DFT results

Task: estimate the r²SCAN result for Sn₄Ni₄Ca₃ (I-43m, cubic).
Answer: atomic volume 20.9 Å^3/atom

When PtS2 (P-3m1) is measured, the formation enthalpy is -108.8 kJ/mol.
Task: estimate the rev-vdW-DF2 result for 1T-PtS2 (P-3m1).
Answer: formation energy -0.41 eV/atom

Task: estimate the r²SCAN result for Sc5Hf5Ge6 (Amm2).
Answer: formation energy -0.81 eV/atom

Q: What does r²SCAN give for Ca2BiF (P4/nmm)?
A: The density ρ is 4.92 g/cm³, the E_compound − E_competing phases is 283 meV atom⁻¹ and the atomization energy per atom is 3.81 eV/atom.

In the lab, the (311) surface of Cu (Fm-3m) shows a work function of 4.42 eV ((311) face).
Task: estimate the r²SCAN result for the (311) face of fcc copper.
Answer: work function 4.47 eV

Q: What does r²SCAN give for the (100) face of Ti₂NaO₄ (Pnma, orthorhombic)?
A: The surface formation energy is 0.88 J m⁻².

Q: What does r²SCAN give for Sc2GaGe (Amm2)?
A: The r2SCAN resistivity of a square wire of width 8 nm at 300 K, including any spin-orbit correction is 20.7 uOhm cm, the r2SCAN Drude scattering time τ of electrons at 300 K, including any SOC correction is 13.4 fs, the electron-phonon resistivity at 77 K in the Ziman approximation is 3.45 uOhm cm, the Drude plasma energy at the r2SCAN level, with any correction for the spin-orbit interaction is 3.63 eV, the temperature coefficient of the phonon-limited resistivity at 300 K (r2SCAN, with any spin-orbit correction) is 0.375 % per K and the r2SCAN electrical resistivity anisotropy ratio (max/min, including any SOC correction) is 4.66.

Q: What does Boltzmann equation in the hybrid HSE06 give for AlHf₂N MAX phase (P6₃/mmc, hexagonal) (remark: without scattering by electrons; metallic, and in good metals electrons carry most of the heat; the lattice part leaves out scattering by electrons, so may be too high)?
A: The electronic thermal conductivity at 300 K from the Wiedemann–Franz law (r2SCAN) is 40.00 W/(m·K), the κ_ph anisotropy ratio (max/min, 300 K, HSE06-BTE) is 1.98, the lowest directional lattice thermal conductivity at 300 K from the Boltzmann transport equation with HSE06 is 16.65 W/(m·K) and the directionally averaged HSE06 κ_L at 300 K is 27.5 W/(m·K).

Task: estimate the r2SCAN+rVV10 result for Ce3Pt3Sb4 (I-43d).
Answer: rigidity modulus 52 GPa and Young's modulus E 133 GPa

Q: What does r2SCAN+rVV10 give for Pb₃Li₈ (R-3m, rhombohedral)?
A: The mean imaginary relative permittivity ε″ due to interband transitions in the 800–2500 nm range is 22.9, the average 700–1350 nm optical absorption per particle volume for a small spherical nanoparticle in water is 10.5 μm² per μm³ and the average 400–700 nm optical absorption per particle volume for a small spherical nanoparticle in water is 14.1 μm² per μm³.

Experiment gives MgTiO3 (R-3) a thermal conductivity of 6.7 W/(m K) (ceramic, 298 K, 1.7% porosity).
Task: estimate the Boltzmann equation in the hybrid HSE06 result for geikielite (magnesium titanium trioxide).
Answer: coherence (tunnelling) conductivity normalised to total κ_L at 300 K (HSE06 + BTE) 5.22 %, κ_ph anisotropy ratio (max/min, 300 K, HSE06-BTE) 1.09, lowest directional lattice thermal conductivity at 300 K from the Boltzmann transport equation with HSE06 10.47 W/(m·K), HSE06-BTE average phonon linewidth normalized by frequency at 300 K 1.92 % and directionally averaged HSE06 κ_L at 300 K 11.1 W/(m·K)

Q: What does r²SCAN give for Pd₂Nd₅O₁₂ (C2/m, monoclinic)?
A: The rigidity modulus is 59 GPa and the Young's modulus E is 157 GPa.

Task: estimate the r2SCAN+rVV10 result for GaNaK₂As₂ (Ibam, orthorhombic).
Answer: lattice thermal conductivity κ_a at 300 K from r2SCAN BTE calculations 1.99 W/(m·K), κ_L along b at 300 K (r2SCAN, phonon BTE) 1.22 W/(m·K), κ_L along c at 300 K (r2SCAN-BTE) 2.71 W/(m·K), mean free path above which phonons carry half of the heat at 300 K (Boltzmann transport, r²SCAN) 18.3 nm, mean κ_lat at 300 K with no phonon–isotope scattering (r2SCAN phonon BTE) 1.98 W/(m·K) and four-phonon scattering fraction for heat-carrying modes at 300 K from the Boltzmann transport equation with r2SCAN 9.0 %

Q: What does r²SCAN give for IrCo₇ (Fm-3m, cubic)?
A: The largest atomic magnetic moment is 2.02 μB, the saturation magnetization is 1.80 T, the spin polarization ratio at the Fermi energy (absolute value) is 50 % and the FM stabilisation energy against the most favourable competing order is 138 meV per magnetic atom.

Task: estimate the PBEsol result for InVNbC (P-3m1, trigonal).
Answer: theoretical E_gap 0.00 eV

Q: What does isotropic Eliashberg theory in r2SCAN give for Cu₂Te₂Se (P-1, triclinic)?
A: The superconducting transition temperature from isotropic Eliashberg theory is 0.1 K.

Q: What does perturbation theory (r2SCAN) give for zinc-blende gallium monoarsenide (F-43m, cubic)?
A: The ion-clamped dielectric constant passed to AMSET is 11.6.

Task: estimate the r2SCAN, of the electrons alone, at long wavelengths result for Lu₂BaO₄ (Pnma, orthorhombic).
Answer: birefringence δ 0.032 and refr. index 2.025

Q: What does r2SCAN with independent particles and HSE06's gap give for Y4O4S3 (Cm)?
A: The spread of the absorption onset energy E_onset between polarisations is 1.21 eV, the ion-clamped dielectric constant within the independent-particle approximation (IPA) is 5.41, the maximum theoretical power conversion efficiency (PCE) of a solar absorber layer 500 nm thick is 1.1 % and the absorption coefficient at 589 nm is 0.00 per μm.

Q: What does r²SCAN give for GaAgLi₃ (P2₁/m, monoclinic)?
A: The formation energy is -0.25 eV/atom.

Q: What does r2SCAN+rVV10, from the Fermi surface give for TiLiO₂ (I4₁/amd, tetragonal)?
A: The mean free-carrier plasma frequency ω_pl is 2.86 eV.

Q: What does linear response in r2SCAN give for Ga₂Ti₃N (P4₁32, cubic)?
A: The electron-phonon mass enhancement parameter λ at the r2SCAN level is 0.40.

Q: What does r²SCAN give for AlCr₃C₂ (P6₃/mmc, hexagonal)?
A: The net magnetization is 0.39 μB/atom.

Q: What does r2SCAN+U give for Li₄NiP₂O₈ (P2₁/c, monoclinic)?
A: The theoretical smallest direct band-gap energy E_g,dir is 3.89 eV.